First-principles data

hexagonal tantalum silver sulfide TaAgS2 (P6_3/mmc, #194) was studied in r²SCAN, where its energy of formation equals -0.91 eV per atom.
Within optPBE-vdW, a film, in (101) orientation, of Ti-Pd compound Ti2Pd (ca. 12 Å thick, outermost titanium exchanged for magnesium) is found to have a work function of 3.46 eV.
Within r²SCAN, CrB-type SrGe (Cmcm, #63) is found to have a density of states within about 0.4 eV of the Fermi level of 0.335 states/eV per atom.
Hg2NI (P63/mmc) was studied in HSE, where its density equals 7.905 g/cm³, its mean distance to the nearest neighbour equals 2.423 Å, its lattice constant a equals 6.790 Å, its lattice constant c equals 11.41 Å and its mean distance from I to its 6 nearest neighbours equals 3.428 Å. When it is measured, a = 6.73, c = 11.45 Å (diffraction).
Within vdW-DF3-opt1, orthorhombic Au-Sn-Bi compound Au2SnBi (Pmmn, #59) (remark: doubtful: it includes the strain energy of another functional's geometry) is found to have an energy of formation of -0.12 eV per atom.
Within rVV10, a neutral Sn-on-Hf antisite (next to 5 Se and 1 Te) in Hf2SnSe5Te (Cm) (27-atom cell) is found to have a density of states within about 0.4 eV of the Fermi level of 0.304 states/eV per atom.
antiperovskite Ba3SnO (Pm-3m, #221) was studied in LDA, where its calculated band gap equals 0.00 eV.
An antimony-for-iridium substitution in tetragonal barium iridium bismuth nitride Ba2IrBiN (P4/mmm, #123) (substituted fraction x = 1/6) was studied in GGA-PBEsol, where its density of states within about 0.4 eV of the Fermi level equals 0.448 states/eV per atom.
A (001)-oriented surface of monoclinic Ni-Cu compound NiCu (C2/m, #12) (d_slab = 11.5 Å) was studied in LDA (remark: doubtful: it includes the strain energy of another functional's geometry), where its surface energy equals 2.99 J/m².
Within HSE, an oxygen-for-nitrogen substitution (site 3 of 8) in trigonal ordered Ta0.5Nb0.5N (P3m1, #156) (doped with 3.12% oxygen) is found to have a density of states within about 0.4 eV of the Fermi level of 0.102 states/eV per atom.
Within BLYP, a (010)-oriented surface of monoclinic beryllium mercury telluride BeHg5Te6 (Cm, #8) (d_slab = 13.5 Å) (remark: doubtful: it includes the strain energy of another functional's geometry) is found to have a surface energy of -0.01 J/m².
A lead-for-vanadium substitution (6-fold site) in tetragonal vanadium boride V3B2 (P4/mbm, #127) (substituted fraction x = 1/18) was studied in r²SCAN, where its substitution energy equals 7.10 eV.